Calculated properties

formula	space group	case	experiment	functional	remark	result
VSTe	#10	-	-	LDA	doubtful	atomic volume 19.6 Å^3/atom
MnPtZn2	I4/mmm	at 3 GPa	-	HSE06	-	atomic volume 14.4 Å^3/atom
BC₂V₆	#148	+0.5% biaxial strain in the (0001) plane	-	BEEF-vdW	-	density of electronic states g(E) within roughly 0.2 eV on either side of the Fermi level 0.842 states/eV per atom
Sb₂S₂Se	#160	-	Sb2S2Se (alloy, Pnma): band gap 1.42 eV (film, optical transmission)	GW (G₀W₀@r²SCAN)	-	theoretical energy band gap 0.51 eV